Computed values

[PET-OMat-S (machine-learned potential)] ordered In₀.₅Ga₀.₅Bi (P4̄m2): atomic volume = 29 Å^3/atom
[vdW-DF] cristobalite-type GeO₂ (P4₁2₁2) (remark: doubtful: it includes the strain energy of another functional's geometry): E_f = -1.4 eV per atom [measured: GeO2 (phase not stated): formation enthalpy = -580 kJ/mol, or -2.004 eV/atom (298 K)]
[DFT-r2SCAN] orthorhombic PtSi (010) surface (Pnma), 7.2-Å-thick slab: work function φ = 4.9 eV [measured: PtSi (Pnma): work function = 5.4 eV (300 K)]
[DFT-PBEsol] ZrMo₂N₃ (zirconium molybdenum nitride) (Cmc2₁), (010) slab, 7.5-Å-thick slab: density of states within about 0.2 eV of the Fermi energy = 0.578 states/eV per atom
[DFT (LDA)] ordered In₀.₅Ga₀.₅P (112̄0) surface (P3m1), 4.0-Å-thick slab: ionization energy = 5.9 eV
[DFT-HSE06] GaInSeTe (P3m1), nanosheet, layer count 1 (remark: doubtful): ionization energy = 5.9 eV
[MACE-MPA-0+D3(BJ) (machine-learned potential)] O₂Ti(B) (C2/m), (100) slab, 11.7-Å-thick slab: E_surf = 0.9 J/m² [measured: TiO2 (rutile, P42/mnm): mean surface energy = 2.2 J/m² (surface enthalpy)]
[SCAN] TiPt₇Si₈ (titanium platinum silicide) (Pm), neutral Ti-on-Pt antisite (Ti_Pt) (site 3 of 7), 32-site supercell, all Δμ = 0 relative to the elemental phases (remark: doubtful: it includes the strain energy of another functional's geometry): E_form = 0.5 eV
[PBE+D3(BJ)] Hf3Zr2S5Te5 (P3m1), I substituting for Te (site 3 of 5), 20% I: density of states within about 0.4 eV of the Fermi energy = 0.349 states/eV per atom
[DFT-PBEsol] ordered Sn₀.₃₇₅Ge₀.₆₂₅ (P3m1), substitutional Tl on the Sn site (Tl_Sn) (site 1 of 3), on 1 of 12 sublattice sites: substitution energy = 0.8 eV
[DFT-PBE] alpha-quartz O₂Si: E_f = -2.8 eV per atom [measured: formation enthalpy = -910.6 kJ/mol (298.15 K, CODATA key value)]
[DFT-r2SCAN] Al₇As₅P₂ (R3m), neutral P vacancy defect (Vac_P) (site 1 of 2), 56-atom supercell (remark: doubtful: the moment doesn't fit the electron count, so bands are partly filled on this k-mesh): net spin magnetization integrated over the cell = 0.778 μB, largest atomic spin magnetic moment = 0.057 μB
[rSCAN] MgHf₂O₅ (magnesium hafnium oxide) (Cmcm), (001) slab, 5.2-Å-thick slab: CBM depth below vacuum = 2.0 eV
[DFT-PBEsol] InGaAlAs3 (Pmm2), Hg substituting for In, 1 in 4: a = 4.041 Å, lattice parameter b = 12.35 Å, lattice parameter c = 5.871 Å, mean dopant–neighbour distance over the 4 closest atoms = 2.610 Å, per-atom volume change ΔV/V0 = -0.205 %
[DFT-r2SCAN] TaWMoN₃ (tantalum tungsten molybdenum nitride) (R3), substitutional Pb on the W site (Pb_W), (0001)-oriented, in-plane biaxial strain of +0.75%, 1 of 4 sites doped: density of states within about 0.4 eV of the Fermi energy = 0.411 states/eV per atom
[r2SCAN+rVV10] 3R-NbS₂ (R3m), nanosheet, layer count 2: density of states within about 0.2 eV of the Fermi energy = 0.909 states/eV per atom
[DFT-PBEsol] intermetallic InPb (010) surface (C2/m), 6.9-Å-thick slab: avg. NN distance rNN = 3.238 Å, z_max − z_min of the slab's atomic positions = 4.707 Å, shortest interatomic distance = 3.228 Å
[DFT-PBE] BeCoNiGe (beryllium cobalt nickel germanide) (F4̄3m), (110) slab, 7.7-Å-thick slab (remark: doubtful: it includes the strain energy of another functional's geometry): E_surf = 1.3 J/m²
[r2SCAN+D3(BJ)] HfTiSn2S5Se3 (Pm): atomic volume = 23 Å^3/atom
[DFT-PBEsol] CoNiSi4 (P4/nmm), (100) surface, 7.5 Å film: E_surf = 1.8 J/m²
[DFT (LDA)] InBi (P63/mmc), (10-10) surface, 10.8 Å film: density of states within about 0.2 eV of the Fermi energy = 0.623 states/eV per atom
[PBE+D3(BJ)] CdS₂Se₂Zn₃ (P3m1), neutral Zn vacancy defect (Vac_Zn) (next to 4 Se), 32-site supercell, all Δμ = 0 relative to the elemental phases (remark: doubtful: it includes the strain energy of another functional's geometry): E_form = 3.4 eV
[DFT-HSE06] Sr2CrO4Cl (Pbcm), neutral O vacancy (site 2 of 2), 32-atom cell (remark: doubtful): calculated largest eigenvalue gap in the neighborhood of the Fermi level = 1.615 eV
[optB86b-vdW] TiNbN2 (I41/amd), (001) surface, 4.3 Å film: work function φ = 3.2 eV
[EAM (force field)] fluorite-type Al2Cu (Fm-3m), (111) surface, 13.2 Å film: E_surf = 1.1 J/m²
[r2SCAN+D3(BJ)] CdZnTe2 (P3m1), (11-20) surface, 11.0 Å film: calculated lowest direct band-gap energy E_dir = 2.055 eV
[MACE-MPA-0 (machine-learned potential)] wurtzite BP (101̄0) surface, 5.5-Å-thick slab: E_surf = 1.4 J/m²
[DFT-PBEsol] ordered SnS₀.₅Te₀.₅ (112̄0) surface (R3̄m), 8.5-Å-thick slab: avg. NN distance rNN = 2.719 Å, z_max − z_min of the slab's atomic positions = 6.514 Å, shortest interatomic distance = 2.635 Å
[PBE0@PBE] zinc-blende GaN (F-43m), (110) surface, 9.7 Å film: CBM depth below vacuum = 3.7 eV [measured: GaN (P63mc): electron affinity = 4.1 eV]
[DFT-r2SCAN] GeHfO₈Sn₂ (Pmmm): atomic volume = 12 Å^3/atom
[DFT-PBEsol] alpha-CsI₃Sn: atomic volume = 47 Å^3/atom [measured: CsI3Sn (Pnma): volume = 43.59 Å³/atom (300 K, diffraction)]
[MACE-MPA-0 (machine-learned potential)] NiAs-type CuSn, neutral O interstitial defect (Oᵢ), 32-atom supercell, Cu-rich conditions: E_form = -0.9 eV